Computed values

Within RPBE, Mo(110) with Pd in a quarter of its top layer (remark: the added element's arrangement is assumed) is found to have a workfunction of 4.4 eV.
Within PBEsol, Cu(111) with Si in a quarter of its top layer (remark: the added element's arrangement is assumed) is found to have a workfunction of 4.9 eV.
As measured, ZrSi2 (Cmcm) has a work function of 3.95 eV. Within RPBE//rev-vdW-DF2, the ZrSi2(0 1 1) surface [Cmcm, #63] (outer planes as cut: Zr/Si/Si/Zr at depths of 0.0/0.2/0.6/0.8 Å, axes: 3.7 × 14.8 × 3.7 Å) (remark: not checked against measurements) is found to have a workfunction of 3.6 eV.
Within PBEsol, Ir(111) under 3% of biaxial compression is found to have a workfunction of 5.6 eV.
Ru(0001) with one hcp-bound O atom per four top-layer Ru atoms (2×2 periodicity) was studied in r2SCAN on r2SCAN+rVV10 geometries, where its workfunction equals 5.2 eV.
the NiSi2(5 5 3) surface (fluorite structure, unreconstructed, terrace ending in a whole Si-Ni-Si layer, vicinal to (111), second lowest-energy edge termination in PBEsol at midway chemical potentials, whose least coordinated atom is Ni with 4 neighbours, with 1 fewer Si atom per period than the crystal and its terraces would have) was studied in r2SCAN+rVV10 on rescaled PBEsol geometries (remark: not checked against measurements), where its workfunction equals 4.8 eV.
Within r2SCAN+rVV10//rev-vdW-DF2, the RuAl(2 1 0) surface [Pm-3m, #221] (outer planes as cut: Al/Ru/Al/Ru at depths of 0.0/0.7/1.3/2.0 Å) (remark: not checked against measurements) is found to have a workfunction of 4.4 eV.
The (2 1 -1) surface of WSi2 (C11b structure, unreconstructed, vicinal to (110), second lowest-energy edge termination in PBEsol at midway chemical potentials, whose least coordinated atom is Si with 5 neighbours, with 1 more Si atom per period than the crystal and its terraces would have) was studied in RPBE on rescaled PBEsol geometries (remark: not checked against measurements), where its workfunction equals 4.9 eV.
Within optB88-vdW//rev-vdW-DF2, the Rh2Si(1 0 1) surface [Pnma, #62] (outer planes as cut: Rh/Rh/Rh/Si at depths of 0.0/0.2/0.4/0.7 Å, number 2 by rising energy of 2 such terminations, which differ deeper down, axes: 5.5 × 3.9 × 7.4 Å) (remark: not checked against measurements) is found to have a workfunction of 5.0 eV.
As measured, NiAl (CsCl structure (B2), Pm-3m) has a work function of 4.81 eV ((110) face, photoemission low-energy cutoff). the NiAl(1 1 1) surface [Pm-3m, #221] (outer planes as cut: Ni/Al/Ni/Al at depths of 0.0/0.8/1.7/2.5 Å) was studied in rev-vdW-DF2 (remark: not checked against measurements), where its workfunction equals 4.6 eV.
Measurements on MoSi2 (I4/mmm) find a work function of 4.73 eV. Within rev-vdW-DF2, the MoSi2(1 0 2) surface [I4/mmm, #139] (outer planes as cut: Si/Mo/Si/Si at depths of 0.0/0.4/0.9/1.2 Å, axes: 3.2 × 3.2 × 7.9 Å) (remark: not checked against measurements) is found to have a workfunction of 4.9 eV.
In the lab, TiN (Fm-3m) shows a work function of 3.74 eV. the TiN(5 5 3) surface [Fm-3m, #225] (unreconstructed stepped surface with N-terminated (111) terraces, edge termination favoured by PBEsol at midpoint chemical potentials, minimum coordination number 3 (on N), N-deficient by 0.67 atoms per period vs. bulk and terraces) was studied in RPBE on rescaled PBEsol geometries (remark: not checked against measurements), where its workfunction equals 5.1 eV.
As measured, PtSi (Pnma) has a work function of 5.4 eV (300 K). Within optB88-vdW//rev-vdW-DF2, the PtSi(0 0 1) surface [Pnma, #62] (outer planes as cut: Si/Pt/Pt/Si at depths of 0.0/0.7/1.3/2.0 Å, axes: 5.7 × 3.6 × 6.0 Å) (remark: not checked against measurements) is found to have a workfunction of 5.0 eV.
Experiment gives Rh (fcc, Fm-3m) a work function of 4.8 eV (photoelectric). Within LDA on rescaled PBEsol geometries, the (501) surface of Rh [Fm-3m] (unreconstructed, vicinal to (100)) (remark: not checked against measurements) is found to have a workfunction of 5.2 eV.
the RhSi(0 0 1) surface [Pnma, #62] (outer planes as cut: Si/Si/Rh/Rh at depths of 0.0/0.7/1.7/2.3 Å, axes: 5.6 × 3.1 × 6.4 Å) was studied in r2SCAN+rVV10//rev-vdW-DF2 (remark: not checked against measurements), where its workfunction equals 4.8 eV.
As measured, NiSi (Pnma) has a work function of 4.82 eV. Within rev-vdW-DF2, the NiSi(1 1 1) surface [Pnma, #62] (outer planes as cut: Ni/Ni/Si/Ni at depths of 0.0/0.3/1.0/1.2 Å, axes: 5.2 × 3.4 × 5.6 Å) (remark: not checked against measurements) is found to have a workfunction of 4.7 eV.
Co(0001) with Si in a quarter of its top layer was studied in r2SCAN+rVV10 (remark: the added element's arrangement is assumed), where its workfunction equals 4.7 eV.
When Ni2Si (Pnma) is measured, the work function is 4.9 eV. the Ni2Si(1 0 2) surface [Pnma, #62] (outer planes as cut: Si/Ni/Ni/Ni2 at depths of 0.0/0.2/0.7/1.1 Å, axes: 5.0 × 3.7 × 7.0 Å) was studied in r2SCAN+rVV10//rev-vdW-DF2 (remark: not checked against measurements), where its workfunction equals 4.9 eV.
the Al3Sc(1 3 2) surface (L12 structure, unreconstructed, vicinal to (111), lowest-energy edge termination in PBEsol at midway chemical potentials, whose least coordinated atom is Sc with 6 neighbours, with 0.33 more Sc atoms per period than the crystal and its terraces would have) was studied in LDA on rescaled PBEsol geometries (remark: not checked against measurements), where its workfunction equals 3.7 eV.
Within rev-vdW-DF2, the HfSi(1 1 1) surface [Pnma, #62] (outer planes as cut: Hf/Si/Si/Hf at depths of 0.0/0.7/1.0/1.7 Å, axes: 6.9 × 3.8 × 5.2 Å) (remark: not checked against measurements) is found to have a workfunction of 3.7 eV.
Within r2SCAN+rVV10//rev-vdW-DF2, the TiSi(1 0 0) surface [Pnma, #62] (outer planes as cut: Ti/Si/Si/Ti at depths of 0.0/0.9/1.4/2.3 Å, axes: 6.5 × 3.6 × 5.0 Å) (remark: not checked against measurements) is found to have a workfunction of 3.0 eV.
the CoSi2(3 7 5) surface (fluorite-type, no reconstruction, stepped surface with (111) terraces ending in a full Si-Co-Si layer, edge termination ranked third in stability by PBEsol at the midpoint of the chemical potential range, minimum coordination number 4 (on Co), Si-deficient by 1 atom per period with respect to the crystal and its terraces) was studied in PBEsol (remark: not checked against measurements), where its workfunction equals 4.7 eV.
Experiment gives VSi2 (P6222) a work function of 3.2 eV (298 K). Within r2SCAN+rVV10//rev-vdW-DF2, the VSi2(10-12) surface [P6222, #180] (outer planes as cut: VSi/V/VSi/Si at depths of 0.0/0.4/0.8/1.2 Å) (remark: not checked against measurements) is found to have a workfunction of 4.2 eV.